First-principles data

| formula | symmetry | system | expt. | theory | remark | result |
|---|---|---|---|---|---|---|
| Ge3 Pb1 Se4 | Pm | +3% (001) biaxial strain, out-of-plane dimension fixed | - | GLLB-SC | doubtful | electron effective mass 0.33 m₀ |
| tetragonal Ag2HgI4 | - | - | volume = 36.01 Å³/atom (diffraction) | PET-OMat-S+D3(BJ) (machine-learned potential) | - | atomic volume 36.0 Å³/atom |
| W2CoAl5 | P4/mmm | - | - | LAK | - | magnetization M 0.25 Bohr magnetons per atom |
| brannerite-type CdV2O6 | C2/m | (010)-plane biaxial strain: +3% | - | r2SCAN+rVV10 | - | calculated band gap 2.66 eV |
| Cd3HgS2Se2 | Pmm2 | - | - | DFT (PBEsol) | doubtful: the gap is so narrow that the bands may be inverted | hole conductivity effective mass (directional harmonic mean) 0.109 m₀ |
| Mo1 N2 W1 | Pnnm | (001)-plane biaxial strain: +1.6% | - | PET-OMat-S (machine-learned potential) | - | atomic volume 10.3 Å³/atom |
| H4 Li2 Pd1 | I4/mmm | (001)-plane biaxial strain: +1.5% | - | DFT (PBE) | - | a 4.913 Å; length of lattice vector c 5.642 Å; crystal density 3.033 g cm⁻³; nearest-neighbor distance averaged over all atoms 1.817 Å; smallest first-neighbour distance of palladium 1.648 Å; longest Pd–neighbour distance in the first coordination sphere 1.648 Å |
| Mo3 S8 W1 | Pmm2 | (010)-plane biaxial strain: -0.75% | - | r2SCAN+D3(BJ) | - | atomic volume 17.7 Å³/atom |
| WCr2B3 | Cmcm | - | - | PBE+rVV10L | - | electronic density of states near the Fermi level (within about 0.4 eV) 0.639 states/eV per atom |
| Nb7 P8 Ta1 | P2/m | - | - | MACE-MPA-0 (machine-learned potential) | - | formation energy from the elements -0.61 eV per atom |
| Cd1 Cu3 S4 | P4mm | - | - | rev-vdW-DF2 | - | crystal density 4.686 g cm⁻³; nearest-neighbor distance averaged over all atoms 2.352 Å; a 6.406 Å; length of lattice vector c 3.725 Å; ⟨dNN⟩ (Cu site, 4-fold coordination) 2.294 Å |
| O3 Ru1 Ti1 | Cc | - | - | DFT (PBE) | - | relative energy vs. the R3c polymorph -1.82 meV atom⁻¹ |
| HgCdSTe | P3m1 | on the lattice of HgZnSTe | - | DFT (PBEsol) | - | nearest-neighbor distance averaged over all atoms 2.525 Å; ⟨dNN⟩ (Cd site, 4-fold coordination) 2.546 Å |
| Ba1 O6 Sr1 Zr2 | I-42m | - | - | rigid-ion Morse (force field) | - | bulk modulus K 158 GPa |
| Ba2 O6 Pb1 Sn1 | P4/mmm | (001)-plane biaxial strain: +1% | - | r2SCAN meta-GGA | - | a 4.257 Å; length of lattice vector c 8.398 Å; crystal density 7.600 g cm⁻³; nearest-neighbor distance averaged over all atoms 2.264 Å; smallest first-neighbour distance of lead 2.129 Å; longest Pb–neighbour distance in the first coordination sphere 2.172 Å |
| Al2 Bi1 La1 O6 | P-3m1 | - | - | MACE-MPA-0 (machine-learned potential) | doubtful: the cell is unstable against strain in DFT | elastic stiffness coefficient c11 112.5 GPa; elastic stiffness coefficient c12 171.7 GPa; elastic stiffness coefficient c13 140.2 GPa; elastic stiffness coefficient c33 279.6 GPa; elastic stiffness coefficient c44 106.1 GPa |
| ZB InP | - | - | highest zone-centre phonon = 305 cm⁻¹ (zinc blende, single crystal, 300 K, Raman scattering) | DFT (PBEsol) | without LO-TO splitting | highest-frequency Γ mode without LO–TO splitting 295 cm-1 |
| Al1 Bi1 O3 | I4/mcm | - | - | revPBE | doubtful: it includes the strain energy of another functional's geometry | formation energy from the elements -1.85 eV per atom |
| TaGe | P63/mmc | - | - | WC | - | electronic density of states near the Fermi level (within about 0.2 eV) 0.900 states/eV per atom; average electron speed at the Fermi level 3.766 10⁵ m/s |
| F1 Li1 Mn2 O3 | Pnma | - | - | PBE+U | - | formation energy from the elements -2.32 eV per atom |
| Pt | Fm-3m | - | volume = 15.08 Å³/atom (diffraction) | r2SCAN+rVV10 | - | atomic volume 15.2 Å³/atom |
| β-Sn | - | under an applied pressure of 2 GPa | - | DFT (PBEsol) | - | electronic density of states near the Fermi level (within about 0.2 eV) 0.448 states/eV per atom; average electron speed at the Fermi level 13.25 10⁵ m/s; Drude plasma energy ħω_p averaged over directions 9.369 eV; intraband plasma frequency ωp (E ∥ ab) 9.627 eV; c-axis Drude plasma frequency 8.830 eV; direction-averaged resistivity scaling figure of merit (ρ0λ) 8.053 10⁻¹⁶ Ω m² |
| O8 Ti3 Zr1 | Cm | (100)-plane biaxial strain: +2.4% | - | GFN1-xTB (tight binding) | - | atomic volume 11.6 Å³/atom |
| O4 Ti1 V1 | I-4m2 | - | - | SevenNet-l3i5 (machine-learned potential) | - | elastic stiffness coefficient c11 156.0 GPa; elastic stiffness coefficient c12 235.0 GPa; elastic stiffness coefficient c13 113.4 GPa; elastic stiffness coefficient c33 161.5 GPa; elastic stiffness coefficient c44 36.28 GPa |
| Hf2 S8 Sn1 Ti1 | - | isolated sheet, biaxially strained in plane by +0.8% | - | DFT (PBEsol) | - | nearest-neighbor distance averaged over all atoms 2.478 Å; thickness d from the bottommost to the topmost atom 3.222 Å; smallest first-neighbour distance of titanium 2.411 Å; longest Ti–neighbour distance in the first coordination sphere 2.454 Å |
| Al1 H4 Li1 | P-43m | (110)-plane biaxial strain: +1.5% | - | HSE06@PBE | - | calculated band gap 4.87 eV |
| double perovskite Ba2YNbO6 | - | sheared by +3.6% between the [110] and [001] axes | - | PET-OMAD-S (machine-learned potential) | - | ΔE vs. the undeformed cell 3.749 meV atom⁻¹; shearing stress (τ) 2.252 GPa |
| δ-TiH2 | Fm-3m | - | a = 4.454 Å (high-temperature form, above 37 C), density = 3.752 g/cm³ (fcc) | DFT (PBE) | - | a 4.422 Å; crystal density 3.831 g cm⁻³; nearest-neighbor distance averaged over all atoms 1.915 Å |
| Cl1 Cs1 Cu1 I1 | P4/mmm | - | - | PET-OMAD-S (machine-learned potential) | - | elastic stiffness coefficient c44 3.34 GPa; Poisson's ratio from the Hill-averaged bulk and shear moduli 0.326 |
| Hg1 S2 Se2 Zn3 | Cm | - | - | DFT (PBEsol) | doubtful: it includes the strain energy of another functional's geometry | formation energy from the elements -0.57 eV per atom |
| C2 Ge2 Nb1 Si3 | Amm2 | - | - | DFT (PBE) | - | atomic volume 16.1 Å³/atom |
| Zn2InAl3O8 | Cm | -4.5% biaxial strain in the (010) plane | - | DFT (PBE) | - | electron effective mass 0.30 m₀ |